Simulation summary

B2Cl3I3 (Pm) (at 4.5 GPa) was studied in LDA, where its V/N equals 23.9 Å³/atom.

Cu3Sn (I4/mmm, #139) was studied in TM, where its V/N equals 13.7 Å³/atom. As measured, Cu3Sn (Cmcm) has a volume of 14.29 Å³/atom (293 K, diffraction).

La2Ag3In (Cm, #8) was studied in GGA-PBEsol, where its V/N equals 24.1 Å³/atom.

YHBrI (P6_3mc, #186) (at a pressure of 1 GPa) was studied in MACE-MPA-0+D3(BJ) (machine-learned potential), where its V/N equals 23.2 Å³/atom.

Within r2SCAN+D3(BJ), Ga3Al2As2Sb3 (R3m, #160) is found to have a V/N of 26.0 Å³/atom.

Within HSE, Cd3HgS4 (R3m, #160) is found to have a V/N of 25.6 Å³/atom.

Ba2Ca2Au4As3P (Cm) was studied in r2SCAN+SOC, where its V/N equals 24.3 Å³/atom.

Within HSE, L10 AuCu (P4/mmm, #123) ([001] axis strained uniaxially by -0.8%) is found to have a V/N of 14.8 Å³/atom. As measured, unstrained AuCu (P4/mmm) has a volume of 14.39 Å³/atom (diffraction).